DFT results

K3O9S3Sb7 in P6_3
functional: r²SCAN
mean atomic volume: 23.2 Å³ per atom

AlF5Zn in C2/c
functional: r²SCAN
net spin moment: 0.00 μB per atom

Nd3Ni2TaO9 in P21/c
functional: Boltzmann equation in r²SCAN+U
κC/(κP + κC) at T = 300 K (r2SCAN+U phonon BTE): 18.65 %

HfTa2TeO10 in I-4m2
functional: HSE
mean atomic volume: 13.7 Å³ per atom

Er8O18Rb6 in P-1
functional: r²SCAN0
remark: 4f moments left out
net spin moment: 0.00 μB per atom

N2SnZr in R3m
functional: HSE
calculated direct band gap: 2.50 eV
calculated density: 5.94 g/cm3

Sc2InN in P63/mmc
functional: r²SCAN
bulk resistivity at room temperature: 21.9 μΩ·cm

K2O4Os in Pbam
functional: r²SCAN+rVV10
net spin moment: 0.00 μB per atom

Dy2MgPd2 in P4/mbm
functional: r²SCAN
bulk resistivity at room temperature: 36.6 μΩ·cm

Sb2SnZn in R32
functional: r²SCAN
net spin moment: 0.00 μB per atom

Sc2GeSb in Cmcm
functional: r²SCAN
E_f: -0.94 eV atom⁻¹

Ca3InO4 in Pm-3m
functional: GGA-PBEsol
mean atomic volume: 13.9 Å³ per atom

β-BLuO3, temperature: 300
functional: Boltzmann equation in r²SCAN
κl,avg at T = 300 K (r²SCAN): 8.9 W/(m K)
lowest principal lattice thermal conductivity at 300 K from the phonon Boltzmann equation with r2SCAN force constants: 8.58 W/(m K)
lattice thermal conductivity anisotropy ratio κ_max/κ_min at 300 K (BTE, r2SCAN): 1.10
average relative linewidth ⟨Γ/ω⟩ at 300 K from the r2SCAN phonon Boltzmann equation: 1.66 %
proportion of κL due to wave-like phonon tunnelling at 300 K (Boltzmann equation, r2SCAN): 2.55 %

Y2CrO5 in Pnma
functional: r²SCAN
calculated density: 4.91 g/cm3
ΔE vs. competing phases: 14 meV atom⁻¹
cohesive energy per atom: 6.51 eV atom⁻¹

F2O in Aea2
functional: r²SCAN0
calculated VBM–CBM gap: 7.57 eV

HgLuTl5Zr in P4/mmm
functional: r²SCAN
calculated density: 12.61 g/cm3
ΔE vs. competing phases: 79 meV atom⁻¹
cohesive energy per atom: 2.70 eV atom⁻¹
DOS at the Fermi level: 0.44 per eV per atom

B3F7N2V2 in P-6c2
functional: r²SCAN+U+rVV10
calculated VBM–CBM gap: 2.59 eV

BaSr2PbTe4 in Pmmm
functional: r²SCAN+rVV10
net spin moment: 0.00 μB per atom

ordered Hg0.25Cd0.75Se in P-4m2
functional: r²SCAN+rVV10
κL along a at 300 K (BTE, r2SCAN): 0.97 W/(m K)
κph(300 K) parallel to b from the Peierls–Boltzmann equation at the r²SCAN level: 0.97 W/(m K)
c-axis lattice thermal conductivity at 300 K from the Boltzmann transport equation with r2SCAN: 0.62 W/(m K)
phonon mean-free-path at a normalised accumulated thermal conductivity of 0.5 at 300 K (Peierls–Boltzmann equation, r²SCAN): 6.6 nm
Tr(κL)/3 of the isotopically pure material at 300 K (BTE, r2SCAN functional): 0.86 W/(m K)
4ph share of heat-carrying phonon scattering at T = 300 K in vdW-corrected r2SCAN: 36 %

wurtzite-derived Mg2SbN3 in Cmc21
functional: rev-vdW-DF2
net spin moment: 0.00 μB per atom

ZnAl4P4S in R3m, temperature: 300, grain: 20
functional: Boltzmann equation in PET-MAD, on a structure that the potential relaxed and DFT didn't
mean phonon thermal conductivity κph at 300 K from the Peierls-Boltzmann equation with a learned interatomic potential: 24.89 W/(m K)
lattice thermal conductivity along the most conductive direction at 300 K from the Boltzmann transport equation with a machine-learned potential: 29.66 W/(m K)
lowest principal lattice thermal conductivity (LTC) at 300 K from a phonon BTE calculation with a machine learning potential (MLP): 15.35 W/(m K)
MLIP-based Boltzmann-transport lattice thermal conductivity anisotropy (highest/lowest direction) at 300 K: 1.93
MLIP-BTE average κ_lat at 300 K with no isotope scattering: 25.39 W/(m K)
average phonon linewidth-to-frequency ratio at 300 K from the Boltzmann transport equation with a machine-learned interatomic potential: 0.67 %

LiAgCl2 in Fd-3m
functional: r²SCAN+rVV10
net spin moment: 0.00 μB per atom

ordered Sn0.5Ge0.5Te in R3m, temperature: 600, bands: hse06, carriers: holes, doping: 19
functional: phonons at Γ and the response to a field (r²SCAN+rVV10)
AMSET input static dielectric constant ε0: 168.7
effective polar optical phonon energy: 17 meV

O5Pd2Tl2 in P4_2/mmc, (110) face
functional: r²SCAN
surface energy σ: 0.86 J m⁻²

beta-NaFeO2-type MgN2Sn
functional: HSE
calculated direct band gap: 2.32 eV
calculated density: 5.13 g/cm3
ΔE vs. competing phases: -35 meV atom⁻¹
experiment: MgN2Sn (alloy, Fm-3m): band gap 2.3 eV

InLiMg2Sb4 in Pc, temperature: 600, bands: hse06, carriers: holes, doping: 19
functional: strained cells' stresses (r²SCAN)
longitudinal modulus CL as entered in AMSET: 58 GPa

Hg2Li in P6_222
functional: r²SCAN
modulus of elasticity in shear: 5.7 GPa
Young's modulus: 16.1 GPa

MgNb2O8Tl4 in P-31m
functional: r²SCAN with independent particles and HSE06's gap, at long wavelengths
Δn(ω→0) in the IPA: 0.006
index of refraction n(λ → ∞) at the independent-particle level: 2.08

CuO4TlV in Pna2_1
functional: r²SCAN+U
modulus of elasticity in shear: 13 GPa
Young's modulus: 33 GPa

Be12La2NbRh3 in P6/mmm
functional: r²SCAN
net spin moment: 0.00 μB per atom

CdSnN2 in R-3m
functional: HSE
calculated direct band gap: 1.14 eV
calculated Eg (with SOC): 0.87 eV

low cristobalite (O2Si)
functional: r²SCAN
energy liberated by reaction with solid H2O: 0.00 eV per molecule
first-step mass uptake from ice: 0.00 %